Simulation summary

Ba$_2$SrCaTe$_4$ (No. 10); r2SCAN (remark: doubtful); CBM effective mass 0.38 m_e
HfSn$_2$TiS$_8$ (No. 12), biaxially strained by +3.6% in the (001) plane; r2SCAN; strain energy 17.54 meV/atom; mean in-plane stress σ$_∥$ (positive = tensile) 3.316 GPa
Ba$_2$LaIrO$_6$ (No. 12); PBEsol; net spin moment 0.20 μB per atom
CdCoSe$_2$ (No. 115); r²SCAN+rVV10 (remark: not the ground state; without LO-TO splitting); highest Γ-point phonon frequency 204 1/cm
In5SbAs4 (I4/mmm); r²SCAN-L; density of states within about 0.2 eV of the Fermi energy 0.556 states/eV per atom
WCo2Zn (P4/mmm); PBEsol; cell volume per atom 12.0 Å3/atom
GaAl$_6$NP$_6$ (No. 8); MACE-MPA-0 (machine-learned potential); min. optical phonon freq. at Γ (imag. as negative) 90.51 1/cm
RaO10 (P4/mmm); rev-vdW-DF2; formation energy per atom -0.44 eV per atom
orthorhombic tridymite (SiO$_2$) (No. 20), +2% uniaxial strain parallel to [100]; PBEsol; longest center-to-vertex distance in the Si coordination polyhedron 1.621 Å; avg. transverse strain ε$_T$ 0.366 %
Pb₂MnWO₆ (P2₁/c); r2SCAN (remark: not the ground state); CBM effective mass 0.80 m_e
SnBr2 (Pnma), -3% uniaxial strain along [001]; LDA; cell volume per atom 28.7 Å3/atom
NaTlHg2Sb2 (P-3m1); MACE-MPA-0+D3(BJ) (machine-learned potential); formation energy per atom -0.12 eV per atom
C$_{24}$H$_{10}$F$_{24}$N$_{10}$Rh$_2$ (No. 2), at p = 0.5 GPa; HSE06+D3(BJ) (remark: doubtful: the cell isn't fully relaxed); min. optical phonon freq. at Γ (imag. as negative) 22.22 1/cm
V$_5$B$_6$ (No. 65); r2SCAN; a-axis length 2.967 Å; b lattice parameter 21.15 Å; c-axis length 3.034 Å; crystal density 5.576 g/cc; average nearest-neighbour interatomic distance 1.974 Å; minimum first-shell coordination distance d$_{min}$ of V 2.208 Å; vs experiment: a = 2.974 Å (quoted experiment, on the paper's own axes)
ZrS$_5$ (No. 63); rev-vdW-DF2; formation energy per atom -0.85 eV per atom
MnCo$_3$ (No. 123); PBEsol; net spin moment 1.89 μB per atom; vs experiment: Co0.75Mn0.25 (alloy, Fm-3m): saturation moment per atom = 0.5 μB (magnetisation)
TaF$_3$Br (No. 12); rVV10; formation energy per atom -2.65 eV per atom
CuSc$_4$MnSe$_8$ (No. 160); PET-OMat-S (machine-learned potential) (remark: without LO-TO splitting); highest Γ-point phonon frequency 280 1/cm
C$_{14}$H$_{26}$PdO$_6$ (No. 2); HSE06; calculated minimum vertical band gap 4.082 eV
C$_{24}$H$_{28}$N$_2$O$_4$ (No. 15); SCC-DFTB+LJ (tight binding); CBM effective mass 5.21 m_e
ilmenite-type CaSnO$_3$, ε$_{biax}$ = -4.5% in the (0001) plane, all other strains zero; HSE06; average nearest-neighbour interatomic distance 2.040 Å; minimum first-shell coordination distance d$_{min}$ of Ca 2.206 Å; longest center-to-vertex distance in the Ca coordination polyhedron 2.380 Å
HfV2In (P4/mmm); PBEsol (remark: not the ground state; doubtful; without LO-TO splitting); highest Γ-point phonon frequency 291 1/cm
BaLaFeTaO$_6$ (No. 82), -0.8% uniaxial strain parallel to [100]; PBEsol; cell volume per atom 12.9 Å3/atom
PbMn$_4$Se$_2$Te$_3$ (No. 119); PBEsol; calculated bandgap 0.00 eV
MgSnF6 (P312); PBEsol+D3(BJ); single-crystal elastic constant C33 117.8 GPa; single-crystal elastic constant C44 51.87 GPa; Hill-averaged Poisson ratio 0.264; longitudinal wave velocity of the polycrystalline aggregate 4.912 km s⁻¹; transverse elastic wave velocity in the polycrystal 2.780 km s⁻¹; θ$_D$ from elastic constants 398.3 K
Cu$_3$AlGa$_2$Te$_6$ (No. 157); BEEF-vdW; density of states within about 0.4 eV of the Fermi energy 0.255 states/eV per atom
CsRbK4Cl6 (C2/m); HSE06; calculated bandgap 6.27 eV
HfZrFe$_4$ (No. 164); MACE-MPA-0 (machine-learned potential); min. optical phonon freq. at Γ (imag. as negative) 77.46 1/cm
Ru$_4$Co$_4$Si$_3$Ge (No. 6); r2SCAN; formation energy per atom -0.27 eV per atom
L12 ZrIr$_3$, at p = 2 GPa; HSE06; cell volume per atom 15.2 Å3/atom; vs experiment: ZrIr3 (Pm-3m) at ambient pressure: volume = 15.29 Å³/atom (diffraction)
LiTaIrAl (No. 216); PET-OMat-S+D3(BJ) (machine-learned potential); bulk modulus B 192 GPa
Sc$_2$Fe$_2$Al (No. 71); r2SCAN; density of states within about 0.2 eV of the Fermi energy 0.833 states/eV per atom; spin polarization near the Fermi level -25.42 %; Hill shear modulus 27.57 GPa; Hill-averaged Young's modulus 74.15 GPa; largest on-site spin moment 2.159 Bohr magnetons; Hill-averaged Poisson ratio 0.345